SnZr2Y in Cmcm / r²SCAN / atomic volume 26 Å³ per atom
TlSbP2S6 in P21 / r2SCAN+rVV10 / atomic volume 24 Å³ per atom
α-manganese dioxide / r2SCAN+U / atomic volume 11 Å³ per atom; vs lab value: volume 11.43 Å³/atom (diffraction)
Ni2Pr3BaO8 in Amm2 / r2SCAN+U / atomic volume 13 Å³ per atom
Ba2MgSi2O7 in P-421m / r²SCAN / atomic volume 15 Å³ per atom
Ga10NiY3 in Pmmm / r²SCAN / atomic volume 19 Å³ per atom
dibarium trisilicate (Ba2Si3O8) in P21/c / r²SCAN / atomic volume 16 Å³ per atom; vs lab value: volume 15.64 Å³/atom (diffraction)
potassium beryllium phosphate (KBePO4) in Pna21 / r²SCAN / atomic volume 12 Å³ per atom; vs lab value: volume 12.51 Å³/atom (diffraction)